First-principles data

| crystal | space group | case | functional | volume [Å³ per atom] | measured |
|---|---|---|---|---|---|
| beta-tin Si | - | uniaxial strain ε = +2.4% along [110] | PBE | 15.4 | unstrained Si (Fd-3m): volume 20.02 Å³/atom (298 K, diffraction) |
| Sc3Fe2AlO9 | Cmmm | - | PBEsol | 9.6 | - |
| SiPBr | Ima2, no. 46 | - | PBE+D3(BJ) | 26.3 | - |
| VPt2Se6 | C2/m, no. 12 | - | LDA | 19.7 | - |
| ordered Ga0.5Al0.5N | P3m1, no. 156 | -1.5% biaxial strain parallel to (0001) | PET-MAD-S 1.6 (machine-learned potential) | 10.7 | - |
| MgAl2 | Fd-3m, no. 227 | - | SCAN | 18.5 | - |
| CsTi2CP | P4mm, no. 99 | - | LDA | 23.1 | - |
| cubic Laves phase MgCu2 | - | - | PBE | 14.6 | volume 14.42 Å³/atom (diffraction) |